DFT results

Q: What does LDA give for hcp elemental tin?
A: The average DOS within approximately ±0.4 eV of the Fermi level is 0.566 states/eV per atom.

Task: estimate the PET-MAD-S 1.6 (machine-learned potential) result for ordered InP<sub>0.2</sub>As<sub>0.8</sub> (I-4m2, tetragonal) (remark: without LO-TO splitting).
Answer: top zone-centre optical mode 301 1/cm

Q: What does HSE06@PBE give for Ba<sub>4</sub>InNbO<sub>8</sub> (C2/m, monoclinic)?
A: The calculated energy gap is 4.3 eV.

Task: estimate the PBEsol result for LaBi<sub>2</sub>FeO<sub>6</sub> (R3, rhombohedral) (at 5 gigapascals).
Answer: maximum site-projected spin moment 3.910 Bohr magnetons

Q: What does PBEsol give for MgTi2P2Cl2 (Cm)?
A: The ρ<sub>calc</sub> is 3.221 g/cm^3, the mean nearest-neighbour (NN) spacing is 2.468 Å, the length of lattice vector a is 13.83 Å, the b-axis lattice constant is 3.435 Å, the unit-cell edge length c is 6.009 Å and the conventional unit-cell parameter β is 114.0 °.

Q: What does PET-OMat-S (machine-learned potential) give for AgAuCo2In8 (P422)?
A: The bulk modulus is 65 GPa.

Q: What does Stillinger-Weber (force field) give for wurtzite cadmium(II) telluride (biaxially strained by +3% in the (0001) plane, cell otherwise fixed) (remark: without LO-TO splitting)?
A: The top zone-centre optical mode is 162 1/cm.
As measured, unstrained CdTe (F-43m) has a highest zone-centre phonon of 141 cm⁻¹ (Raman scattering).

Q: What does LDA give for MoTaS<sub>2</sub>Se<sub>2</sub> (P-6m2, hexagonal) (cell parameters taken from MoReS<sub>2</sub>Se<sub>2</sub>)?
A: The total DOS at the Fermi energy is 0.459 states/eV per atom.

Q: What does PBEsol give for CaVAsO<sub>6</sub> (Cm, monoclinic) (biaxially strained by +1% in the (001) plane, cell otherwise fixed)?
A: The calculated direct gap E<sub>g</sub>,dir is 2.300 eV.

Q: What does PBEsol give for Hf<sub>3</sub>ZrCN<sub>3</sub> (Pm, monoclinic)?
A: The volume is 12 Å³/atom.

Q: What does PBEsol give for ordered Hg<sub>0.5</sub>Zn<sub>0.5</sub>S (P3m1, trigonal) (biaxially strained by +1% in the (10-10) plane, cell otherwise fixed)?
A: The minimum optical phonon frequency ω<sub>min</sub> at the Γ point (imaginary modes negative) is 41.59 1/cm.

Task: estimate the LDA result for a sheet of lead monoselenide (PbSe) (remark: doubtful).
Answer: E<sub>vac</sub> − E<sub>CBM</sub> 2.9 eV

Q: What does PBEsol give for ErNi2Si2 (erbium nickel silicide) (#139) (+3% biaxial strain in the (100) plane) (remark: doubtful: the cells may be in different spin or electronic states, so their differences needn't come from the stated change)?
A: The average DOS within approximately ±0.2 eV of the Fermi level is 1.480 states/eV per atom, the degree of spin polarisation around E<sub>F</sub> is -53.23 %, the maximum site-projected spin moment is 2.576 Bohr magnetons and the E<sub>strain</sub> is 6.129 meV per atom.

Q: What does PBEsol+D3(BJ) give for a sheet of In3Al2GaSe6 (+1.5% biaxial strain in its plane) (remark: doubtful)?
A: The VBM depth below vacuum is 5.9 eV.

Task: estimate the GW (G₀W₀@LDA) result for stishovite (silicon(IV) oxide) (uniaxial strain ∥ [110]: -1.2%).
Answer: calculated direct gap E<sub>g</sub>,dir 8.133 eV
Experimentally, unstrained SiO2 (P42/mnm) has an optical gap of 8.75 eV (single crystal, 290 K, optical absorption threshold).

Q: What does vdW-DF-cx give for ordered In<sub>0.75</sub>Ga<sub>0.25</sub>N (P3m1, trigonal)?
A: The volume is 15 Å³/atom.

Q: What does SevenNet-l3i5 (machine-learned potential) give for Ru5Rh (P-3m1)?
A: The heat of formation is 0.0 eV atom⁻¹.

Task: estimate the SCAN result for Ta2Si3Ge (Amm2).
Answer: average DOS within approximately ±0.2 eV of the Fermi level 0.269 states/eV per atom

Task: estimate the PBE result for SnCd<sub>2</sub>Se<sub>2</sub>Te (Immm, orthorhombic).
Answer: heat of formation -0.4 eV atom⁻¹

Q: What does PBEsol give for platinum ditelluride (PtTe<sub>2</sub>) (P-3m1, trigonal)?
A: The volume is 24 Å³/atom.
Experiment gives it a volume of 24.43 Å³/atom (diffraction).

Task: estimate the LDA result for ZrPtS<sub>4</sub> (P2/m, monoclinic) (uniaxial strain ∥ [010]: -1.5%).
Answer: m<sub>e</sub>* 0.42 m0

Task: estimate the PBEsol result for strontium titanium trioxide (SrTiO<sub>3</sub>) (P4mm, tetragonal).
Answer: volume 12 Å³/atom
Measurements on SrTiO3 (Pm-3m) find a volume of 11.85 Å³/atom (diffraction).

Task: estimate the MACE-MPA-0 (machine-learned potential) result for ordered Sc<sub>0.5</sub>Al<sub>0.5</sub>N (P4/mmm, tetragonal) (+1.6% biaxial strain parallel to (110)).
Answer: volume 10 Å³/atom

Q: What does PET-OMat-S (machine-learned potential) give for AgBiS2 (Amm2)?
A: The volume is 23 Å³/atom.
Experimentally, AgBiS2 (P-3m1) has a volume of 22.79 Å³/atom (diffraction).